Simulation summary

yttrium scandium indium nitride (YSc3In2N6) [P2/m] by DFT-PBEsol -> V/N 12.2 Å3/atom
orthorhombic lanthanum yttriate [Pnma], under biaxial strain of -1.2% in the (001) plane by PET-OMAD-S (machine-learned potential) -> V/N 15.0 Å3/atom
InGa3Al2N6 [P-4m2] by DFT-PBEsol -> theoretical min. direct gap 1.480 eV
scandium aluminum gallium nitride (Sc2AlGaN4) [C2/m], (001) plane strained biaxially by +2.4%, remaining dimensions unchanged by hybrid DFT (HSE06) -> theoretical bandgap 2.35 eV
CdZn3TeSSe2 [Amm2] by DFT-PBEsol -> lowest optical phonon frequency at Γ (imaginary shown as negative) 25.21 cm-1
magnesium vanadium iodide (MgVI4) [R-3m], +3.6% [11-20] uniaxial strain, lateral dimensions fixed by HSE06+D3(BJ) -> magnetic moment per atom 0.50 μB/atom
NbTi3Sb2P2 [P3m1], +3% uniaxial strain along [0001] by DFT (r2SCAN) -> avg. transverse strain ε_T -0.991 %
NaAuF4 [I4/mcm] by r²SCAN+D3(BJ) -> V/N 13.4 Å3/atom; vs measured: volume 13.90 Å³/atom (diffraction)
barium nickel phosphide (BaNi2P2) [I4/mmm], under biaxial strain of +3.6% in the (001) plane by DFT-PBEsol -> D(E) averaged from about 0.2 eV below to about 0.2 eV above E_F 0.700 states/eV per atom, strain energy E_s 14.45 meV/atom, mean in-plane normal stress in the tension-positive convention 3.858 GPa
Pb5Se4Te [R-3m], -2% biaxial strain in the (0001) plane by DFT-PBEsol -> V/N 28.8 Å3/atom
PbGe [C2/m], at 2 GPa by DFT (LDA) -> D(E) averaged from about 0.2 eV below to about 0.2 eV above E_F 0.083 states/eV per atom
Cd4ZnS4Te [Imm2] by Stillinger-Weber (force field) -> lowest optical phonon frequency at Γ (imaginary shown as negative) 48.21 cm-1